[r²SCANh] YOF (P21/c), nonmagnetic calculation: theoretical band gap = 6.5 eV [experimental value: YOF (R-3m): band gap 7.2 eV (powder)]
[r²SCAN+rVV10] ordered Rb0.5Na1.5PdC2 (P3m1): net moment = 0.0 μB per atom
[r²SCAN+U] Sr2FeRuO6 (Fm-3m): density = 5.87 g/cm³
[r2SCAN] K2NiF4-type Cs2CdCl4 (I4/mmm): energy of formation = -1.9 eV per atom [experimental value: formation enthalpy -1326 kJ/mol (powder, 298.1 K, solution calorimetry)]
[r2SCAN] NaLa2RhO6 (P21/c), species: O2: energy to give off O2 = 1.49 eV per molecule, mass that the first step gives off as O2 = 1.6 %
[r2SCAN] zinc blende MnS: net moment = 0.0 μB per atom
[r²SCAN+U+rVV10] Rb2MnCl5 (P4/nmm): energy of formation = -1.8 eV per atom
[r²SCAN+U] CuVF7 (P-1): largest atomic moment = 0.75 μB, magnetisation = 0.00 T
[r2SCAN] Ag3CuS2 (I41/a): volume = 19 Å³ per atom [experimental value: Ag3CuS2 (I41/amd): volume 18.41 Å³/atom (diffraction)]
[r2SCAN] Rb2O2 (P-62m): net moment = 0.0 μB per atom
[r2SCAN] Sc4Rh7Ge6 (Im-3m): density = 8.28 g/cm³, energy above competing phases = -69 meV/atom, cohesive energy = 5.54 eV/atom, states at Fermi level = 0.44 per eV per atom [experimental value: density 8.269 g/cm³ (U4Re7Si6 type, 293 K)]
[r2SCAN] Li3Sc3Nb2C4 (P-3m1): density = 3.43 g/cm³, energy above competing phases = 28 meV/atom, cohesive energy = 5.53 eV/atom, states at Fermi level = 0.27 per eV per atom